DFT results

When B2NP (space group R3m, No. 160) (+0.75% isotropic strain within the (0001) plane) is calculated with PBEsol, the E_strain is 1.518 meV/atom and the half-trace of the in-plane stress tensor (compression negative) is 3.786 GPa.

When W2CoRu5 (space group I4/mmm) is calculated with HSE06, the E_form is 0.08 eV atom⁻¹.

When Cu3Ir4 (space group R3, No. 146) (external pressure of 10 GPa) is calculated with PBEsol (remark: without LO-TO splitting), the highest optical phonon frequency at Γ is 243 cm⁻¹.

When Co3Ni2PdPt6 (space group P-1, No. 2) is calculated with r²SCAN, the E_form is -0.09 eV atom⁻¹.

When lithium monoboride (space group P6_3/mmc, No. 194) is calculated with PBEsol+SOC, the E_form is -0.13 eV atom⁻¹.

We ran rev-vdW-DF2 on r-BN (space group R3m) (+2% uniaxial strain along [11-20]) (remark: doubtful: two programs disagree under rev-vdW-DF2) and found that its lattice thermal conductivity in the c direction at room temperature is 9.581 W/m-K. When unstrained BN (P63/mmc) is measured, the thermal conductivity is 4.8 W/(m K) (along c, 295 K, time-domain thermoreflectance).

We ran r²SCAN+SOC on Al4BNAs4 (space group R3m) and found that its atomic volume is 18.3 Å³ per atom.

We ran PBEsol on Ag2BeS4Ti (space group I-42m, No. 121) and found that its Debye temperature from elastic constants is 229.5 K.

We ran PET-MAD-S 1.6 (machine-learned potential) on MgZrIrAl (space group F-43m) (on the lattice of MgZrIrIn) and found that its lowest optical phonon frequency at Γ (imaginary shown as negative) is 101.2 cm⁻¹.

When MgGePAs (space group R3m) is calculated with PBEsol, the lowest optical phonon frequency at Γ (imaginary shown as negative) is 66.87 cm⁻¹.

When WIrCu (space group P4/nmm) (on the lattice of RuIrCu) is calculated with PBEsol, the calculated bandgap is 0.00 eV.

We ran r²SCAN+rVV10 on CaLa2OSn (space group P4/mmm, No. 123) and found that its atomic volume is 24.6 Å³ per atom.

We ran PET-OMAD-S (machine-learned potential) on Cd4S3Se2Zn (space group R3m, No. 160) and found that its E_form is -0.62 eV atom⁻¹.

We ran r²SCAN on Au5Co (space group Cmmm, No. 65) (remark: not the ground state; without LO-TO splitting) and found that its highest optical phonon frequency at Γ is 157 cm⁻¹.

When MnNi2Pt9 (space group P-3m1, No. 164) is calculated with MACE-MPA-0 (machine-learned potential), the E_form is -0.16 eV atom⁻¹.

We ran HSE06 on BaBr3Cs (space group R-3c, No. 167) and found that its E_form is -2.27 eV atom⁻¹.

When Al6Lu2Pd (space group P-3m1, No. 164) is calculated with PBEsol (remark: without LO-TO splitting), the highest optical phonon frequency at Γ is 352 cm⁻¹.

When VRh2Ga (space group P4/mmm) is calculated with r²SCAN, the density of electronic states g(E) within roughly 0.2 eV on either side of the Fermi level is 0.625 states/eV per atom, the Fermi velocity averaged over the Fermi surface is 4.692 10⁵ m/s, the ħω_p (directional average) is 5.721 eV, the in-plane Drude plasma frequency is 5.443 eV, the bare c-axis plasma frequency ωp,c is 6.240 eV and the bulk resistivity × MFP, directional mean is 8.323 10⁻¹⁶ Ω m².

When Al2As4PSb3 (space group R3m, No. 160) is calculated with r²SCAN, the atomic volume is 29.4 Å³ per atom.

When Mg3NSb (space group Pm-3m, No. 221) is calculated with PET-OMAD-S (machine-learned potential), the bulk modulus B is 84 GPa.

When In2Sb2Yb (space group P-3m1, No. 164) is calculated with HSE06, the density of electronic states g(E) within roughly 0.2 eV on either side of the Fermi level is 0.477 states/eV per atom.

When manganese(II) metasilicate (space group R-3, No. 148) (-0.8% isotropic strain within the (0001) plane) is calculated with PBEsol+U, the maximum atom-resolved spin moment is 4.592 μB.

When cadmium germanium nitride (space group R3m, No. 160) (same cell size and shape as ZnGeN2) is calculated with rVV10, the density of electronic states g(E) within roughly 0.2 eV on either side of the Fermi level is 0.098 states/eV per atom.

When Nb5Sb2Ti (space group P-4m2, No. 115) is calculated with HSE06, the atomic volume is 18.0 Å³ per atom.